ordered AgGa0.5Al0.5S2 (space group #40) | r2SCAN+rVV10 | ΔEf -0.72 eV per atom
scandium gallium aluminum oxide ScGaAl2O6 (space group #8) | r2SCAN+rVV10 (remark: doubtful: it includes the strain energy of another functional's geometry) | ΔEf -3.19 eV per atom
ordered Zr0.5Ti0.5N (space group #156) | PBE | ΔEf -1.70 eV per atom
lead magnesium tin sulfide Pb3MgSnS5 (space group #107) | PBEsol | ΔEf -0.67 eV per atom
AgMg2OH3 (space group P4/mmm) | RPBE (remark: doubtful: it includes the strain energy of another functional's geometry) | ΔEf -0.44 eV per atom
Ti3CN2 (space group #12) | r2SCAN (remark: doubtful: it includes the strain energy of another functional's geometry) | ΔEf -1.69 eV per atom
potassium silver nickel phosphide KAgNiP2 (space group #119) | PBEsol | ΔEf -0.18 eV per atom
Cd3Se2Te (space group #156) | PBE (remark: doubtful: it includes the strain energy of another functional's geometry) | ΔEf -0.55 eV per atom
klockmannite CuSe | r2SCAN+D4 (remark: doubtful: it includes the strain energy of another functional's geometry) | ΔEf -0.17 eV per atom; vs experimental value: formation enthalpy -39.5 kJ/mol (α, 298 K)
Cd4HgS5 (space group P3m1), P3m1 order with 10% unlike pairs | PET-OMAD-S (machine-learned potential) | ΔEf -0.54 eV per atom
wurtzite SnC | rev-vdW-DF2 | ΔEf 0.75 eV per atom
ordered Ge0.25Si0.75O2 (space group #25) | SevenNet-l3i5 (machine-learned potential) | ΔEf -2.34 eV per atom
Cd4Hg2Se5Te (space group #156) | SevenNet-l3i5 (machine-learned potential) | ΔEf -0.46 eV per atom
InScY4N6 (space group P-6m2) | MS2 (remark: doubtful: it includes the strain energy of another functional's geometry) | ΔEf -1.42 eV per atom
Pb3ZrSn2O9 (space group P-3m1) | SevenNet-0 (machine-learned potential) | ΔEf -1.76 eV per atom
ZnSeCl (space group #11) | PET-OMat-S (machine-learned potential) (remark: doubtful: it includes the strain energy of another functional's geometry) | ΔEf -0.75 eV per atom
intermetallic VPtNi (space group #44) | r2SCAN (remark: doubtful: it includes the strain energy of another functional's geometry) | ΔEf -0.43 eV per atom
Zr2N2O (space group #139) | vdW-DF | ΔEf -2.40 eV per atom
intermetallic PdAu2In3 (space group #160) | r2SCAN | ΔEf -0.27 eV per atom
CoFe (space group P-6m2) | PBEsol (remark: doubtful) | ΔEf 0.08 eV per atom
Sr2VReS6 (space group Fm-3m) | PBEsol | ΔEf -1.03 eV per atom
HfSi2O6 (space group #21) | r2SCAN (remark: doubtful: it includes the strain energy of another functional's geometry) | ΔEf -3.21 eV per atom
Al5P4Sb (space group I-4) | PET-OMat-S (machine-learned potential) | ΔEf -0.51 eV per atom
lanthanum gallium oxide LaGaO3 (space group #140) | SevenNet-l3i5 (machine-learned potential) | ΔEf -2.67 eV per atom
CuSbS2 (space group #166) | RPBE (remark: doubtful: it includes the strain energy of another functional's geometry) | ΔEf 0.01 eV per atom; vs experimental value: CuSbS2 (Pnma): formation enthalpy -126.9 kJ/mol (powder, 298 K, EMF with a Cu+ solid electrolyte)
AlB3Sb4 (space group #12) | LDA (remark: doubtful: it includes the strain energy of another functional's geometry) | ΔEf 0.35 eV per atom
HfZr3O8 (space group Pmmm) | SevenNet-l3i5 (machine-learned potential) | ΔEf -3.32 eV per atom
AlIn5P4As2 (space group #8) | MACE-MPA-0 (machine-learned potential) | ΔEf -0.29 eV per atom
Nb3Ta2CN4 (space group #38) | PET-OMat-S (machine-learned potential) | ΔEf -1.00 eV per atom
rhombohedral KNbO3 (space group R3m) | PBEsol | ΔEf -2.65 eV per atom; vs experimental value: KNbO3 (orthorhombic perovskite, Amm2): formation enthalpy -1336 kJ/mol (powder, 298 K, oxide melt solution calorimetry with thermochemical cycle)
intermetallic Fe12Pt3Pd (space group #139) | PBEsol | ΔEf 0.00 eV per atom
In8N7As (space group Cm) | PBE | ΔEf 0.17 eV per atom